Computed values

[PBEsol] cesium rubidium potassium antimonide CsRbKSb [F-43m, cubic] (remark: without LO-TO splitting): maximum zone-center phonon frequency (no LO-TO splitting) = 101 1/cm
[PET-OMAD-S (machine-learned potential)] HfSSe [Pnma, orthorhombic] (remark: without LO-TO splitting): maximum zone-center phonon frequency (no LO-TO splitting) = 306 1/cm
[PET-OMAD-S (machine-learned potential)] indium sulfide In₂S₃ [C2/m, monoclinic] (remark: without LO-TO splitting): maximum zone-center phonon frequency (no LO-TO splitting) = 302 1/cm; vs measured: In2S3 (tetragonal defect spinel, I41/amd): highest zone-centre phonon 367 cm⁻¹ (Raman scattering)
[MACE-MPA-0 (machine-learned potential)] intermetallic TaAgNiCu [I-4m2, tetragonal] (remark: without LO-TO splitting): maximum zone-center phonon frequency (no LO-TO splitting) = 196 1/cm
[PET-OMAD-S (machine-learned potential)] Sc3Bi2Se [Immm] (remark: without LO-TO splitting): maximum zone-center phonon frequency (no LO-TO splitting) = 226 1/cm
[PBEsol] Ag2ZnHfTe4 [I-42m] (remark: without LO-TO splitting): maximum zone-center phonon frequency (no LO-TO splitting) = 182 1/cm
[LDA] Al₂PSbO₈ [Cmmm, orthorhombic] (remark: without LO-TO splitting): maximum zone-center phonon frequency (no LO-TO splitting) = 886 1/cm
[r²SCAN] Ba4Hg [I4/m], on the lattice of Ba4Zn (remark: without LO-TO splitting): maximum zone-center phonon frequency (no LO-TO splitting) = 84 1/cm
[HSE06] Sn₂Ge₃S₂Te₃ [Cm, monoclinic], uniaxial strain ∥ [100]: +1% (remark: without LO-TO splitting): maximum zone-center phonon frequency (no LO-TO splitting) = 256 1/cm
[HISS] Mg2Sn2P3As [C2], +2.25% biaxial strain in the (001) plane (remark: without LO-TO splitting): maximum zone-center phonon frequency (no LO-TO splitting) = 357 1/cm
[PBEsol] V5Pt [C2/m] (remark: without LO-TO splitting): maximum zone-center phonon frequency (no LO-TO splitting) = 343 1/cm
[r²SCAN] cesium zirconium fluoride Cs₂ZrF₆ [P-3m1, trigonal] (remark: without LO-TO splitting): maximum zone-center phonon frequency (no LO-TO splitting) = 569 1/cm